formula	space group	system	method	remark	calculated band gap [eV]	measured
ScAlN2	R-3m	(10-10) surface, 3.5 Å film	PBE	-	1.77	-
(11$\bar{2}$0) CaGaGeH surface	P3m1	8.3 Å thick	LAK	-	0.81	-
CuIn$_2$	C2/m	-	LDA	-	0.00	-
NaLiAl$_2$O$_4$	C2/m	-	PBE	-	5.58	-
Al4AsPSb2	Pm	-	HSE03	-	0.95	-
(11$\bar{2}$0) GaAlNAs surface	R3m	7.2 Å thick	PBEsol	-	0.39	-
3R-WS$_2$	-	isolated sheet, 1 ML	LDA	-	1.90	WS2 (R3m): optical gap = 2.02 eV (film, 1 layer, photoluminescence band centre)
Cs$_2$SnCl$_2$I$_4$	I4/mmm	-	HSE06@PBE	-	1.17	-
wurtzite ZnO	P63mc	(10-10) surface, 5.7 Å film	r2SCAN	-	1.68	bulk ZnO (hexagonal, P63mc): band gap = 3.3 eV
Mo$_2$Pt$_4$NiSi$_5$	Pm	-	AM05	-	0.00	-
KNa$_2$Nb$_3$O$_9$	P3m1	-	PBE0@PBE	-	4.92	-
SiGeO$_4$	P2$_1$/c	-	PBEsol0	-	4.31	-
α-HgI$_2$	P4$_2$/nmc	-	HSE06@PBE	-	2.06	band gap = 2.1 eV (tetragonal (red), single crystal)
(110) HgTe surface	F$\bar{4}$3m	7.1 Å thick	HSE06	-	1.32	bulk HgTe (F-43m): band gap = 0.0 eV (300 K)
SnPt$_2$S$_3$Se$_3$	Cm	-	HSE06@PBE	-	0.52	-
Sb$_2$OS$_2$	C2/m	isolated sheet, 2 layers thick	r2SCAN+D3(BJ)	-	1.87	-
(100) CaFe$_2$PAs surface	I4mm	3.9 Å thick	PBE	doubtful: the gap is so narrow that the bands may be crossed or inverted	0.08	-
rock-salt CaSe	-	-	HSE06	-	3.08	band gap = 3.85 eV (NaCl structure, 2 K, indirect, X-Gamma)
(010) InGa$_2$As$_3$ surface	Imm2	18.7 Å thick	PBE	-	0.45	-
Ga$_2$AlAs$_3$	P3m1	-	r2SCAN+rVV10	-	1.23	-
(010) Ga$_3$PAs$_2$ surface	Imm2	17.8 Å thick	HSE06@PBE	-	1.51	-
(11$\bar{2}$0) Ga$_2$AsSb surface	P3m1	8.5 Å thick	HSE06	-	1.67	bulk GaAs0.5Sb0.5 (alloy, F-43m): band gap = 0.81 eV
2H-WSSe	P6$_3$mc	isolated sheet, 2 layers thick	PBE	-	0.96	WSSe (P3m1): optical gap = 1.89 eV (film, 1 layer, 4 K, reflectance contrast and photoluminescence)
GaBAsSb	R3m	-	PBE	-	0.67	-
LiNbO2	P63/mmc	(11-20) surface, 5.7 Å film	HSE06	-	0.67	-
1T-SnSe2	P-3m1	sheet, 4 layers	HSE06@PBE	-	1.15	SnSe2 (P-3m1): band gap = 1.0 eV (n-type)
Sn$_{14}$GeC	F$\bar{4}$3m	-	PBE	-	0.00	-
ZnTe	-	-	PW91	-	1.07	band gap = 2.28 eV (298 K)
Pb$_2$SeTe	R$\bar{3}$m	-	HSE06@PBE	-	0.94	PbSe0.5Te0.5 (alloy, Fm-3m): band gap = 0.3 eV (300 K, optical gap)
(100) InGaAlAs$_3$ surface	Imm2	4.1 Å thick	HSE06@PBE	-	2.14	-
SnGeSb2Te5	Cm	-	vdW-DF-cx	-	0.00	-
IrPtGe$_2$	Pmn2$_1$	-	r2SCAN	-	0.00	-